Simulation summary

| Formula | Symmetry | Case | Method | Remark | Result | measured |
|---|---|---|---|---|---|---|
| Au2InBi | P4/mmm, No. 123 | - | LAK | - | formation energy -0.08 eV per atom | - |
| CaMgPb2P4 | I-4, No. 82 | - | PET-MAD-S 1.6+D3(BJ) (machine-learned potential) | - | formation energy -0.25 eV per atom | - |
| TiWS2Se2 | P-3m1, No. 164 | - | vdW-DF-cx | - | density of states within about 0.2 eV of the Fermi level 0.310 states/eV per atom | - |
| SrPd5Ga2 | Immm, No. 71 | -2.4% equibiaxial strain in (100) | DFT-PBEsol | - | volume 17.1 Å³ per atom | - |
| ordered Hg0.4Cd0.6Se0.8Te0.2 | Imm2, No. 44 | -2% equibiaxial strain in (100) | DFT-PBEsol | doubtful: it relaxed to a cell whose proportions differ from the given one's by over 8% | calculated band gap 0.00 eV | - |
| Li5SbO4 | C2/m | - | MACE-MPA-0 (machine-learned potential) | - | lowest optical phonon at the zone centre (negative if imaginary) -211.6 cm⁻¹ | - |
| RuCo3Ni | Imm2, No. 44 | - | MACE-MPA-0 (machine-learned potential) | - | shear modulus (Hill average) 115.5 GPa; Young's modulus (Hill average) 293.7 GPa; highest zone-centre vibration of the computed cell 221.5 cm⁻¹; Poisson's ratio (Hill average) 0.271; longitudinal speed of sound in a polycrystal 6.198 km/s; transverse speed of sound in a polycrystal 3.473 km/s | - |
| bismuth oxyfluoride | R-3m, No. 166 | at 6 GPa | DFT-PBEsol | - | volume 14.5 Å³ per atom | BiOF (P4/nmm) at ambient pressure: volume 14.66 Å³/atom (diffraction) |
| double perovskite LiLa2NbO6 | - | - | DFT-PBEsol | - | mean electron effective mass 2.05 electron masses | - |
| VMo5Si2 | P-4m2, No. 115 | - | DFT-PBEsol | - | density of states within about 0.2 eV of the Fermi level 0.497 states/eV per atom | - |
| ZrPtSnSe6 | P3m1 | - | r2SCAN+rVV10 | doubtful: the gap is so narrow that the bands may be inverted | mean electron effective mass 0.43 electron masses | - |
| ordered K1.5Na0.5AuSb | Pm, No. 6 | - | DFT-PBEsol | - | transverse speed of sound in a polycrystal 1.342 km/s; elastic Debye temperature 142.2 K | - |
| Bi3O | P63/mcm, No. 193 | - | DFT-r2SCAN | - | volume 23.7 Å³ per atom | - |
| Ti3W5 | Im-3m, No. 229 | - | DFT-PBEsol | - | density of states within about 0.2 eV of the Fermi level 1.266 states/eV per atom; shear modulus (Hill average) 61.95 GPa; Young's modulus (Hill average) 170.8 GPa; elastic constant C11 319.1 GPa; elastic constant C12 193.1 GPa; elastic constant C44 61.25 GPa | - |
| TaPd6Sb | P4/mmm, No. 123 | - | DFT-HSE06 | - | bulk modulus 182 GPa | - |
| ZnVAlO4 | Imma | no spin | DFT-PBEsol | doubtful: it relaxed to a cell whose proportions differ from the given one's by over 8% | density of states within about 0.4 eV of the Fermi level 0.594 states/eV per atom; energy relative to the ferromagnetic start 425.1 meV per V atom | - |